PBEsol gives FePtNi6 in Cmcm a magnetization M of 0.85 Bohr magnetons per atom.
r2SCAN+D3(BJ) gives MgZnNBr in R3m (at 0.5 GPa) a calculated energy band gap of 1.77 eV.
r²SCAN gives Pt3Hg intermetallic in Pm-3m, no. 221 ((111) in-plane biaxial strain of +1.6%) a lowest zone-center optical phonon frequency (negative if imaginary) of 87.20 cm^-1.
PBE+D3(BJ) gives AlB3As4 in P-6m2 an average volume per atom of 19.8 Å³ per atom.
HSE06@PBE predicts that antifluorite Rb2Se in Fm-3m, no. 225 has a calculated energy band gap of 2.65 eV.
LDA predicts that LiCuAl2 intermetallic in Fm-3m, no. 225 (using the LiPdAl2 cell parameters) has a lowest zone-center optical phonon frequency (negative if imaginary) of 184.4 cm^-1.
r²SCAN gives γ-Ge3N4 an electron effective mass of 0.39 m₀.
PBEsol predicts that GeSc2Te4 in I-4m2, no. 119 has an average volume per atom of 28.0 Å³ per atom.
PW91 predicts that a sheet of VS2 (-1.2% biaxial strain in its plane) has a strain energy of 3.222 meV per atom and an avg. in-plane σ2D (tension > 0) of -1.389 N/m.
LDA predicts that MoSe2Te2W in P3m1, no. 156 has a calculated Eg (direct) of 1.124 eV.
PBE+D3(BJ) gives Ta2NiS5 in Cmcm (+1% biaxial strain in the (010) plane, other dimensions held) a nearest-neighbor distance averaged over all atoms of 2.343 Å, a distance from sulfur to the closest atom in its first coordination shell of 2.214 Å and a maximum first-shell bond length around sulfur of 2.546 Å.
r²SCAN gives Pb2STe in Fmmm, no. 69 a calculated density of 8.174 g/cm³, a nearest-neighbor distance averaged over all atoms of 3.082 Å, a lattice parameter a of 7.774 Å, a b of 10.56 Å, a lattice parameter c of 11.37 Å and a mean radius of the first coordination shell around the lead site of 3.394 Å.
PET-OMAD-S (machine-learned potential) gives α-cristobalite O2Si ((110) in-plane biaxial strain of +1%) an average volume per atom of 15.2 Å³ per atom. Experiment gives unstrained O2Si (P41212) a volume of 14.35 Å³/atom (diffraction).
LDA predicts that PbZrO3 in Amm2 (-1% biaxial strain in the (010) plane) has an average volume per atom of 13.9 Å³ per atom. In the lab, unstrained PbZrO3 (Amm2) shows a volume of 14.36 Å³/atom (diffraction).
PBE gives W10RuNi4 intermetallic in P42/mnm, no. 136 a lattice parameter a of 9.380 Å and a lattice parameter c of 4.954 Å.
PBE gives the hafnium zirconium nitride HfZrN2 in Pmmn, no. 59 an average volume per atom of 12.0 Å³ per atom.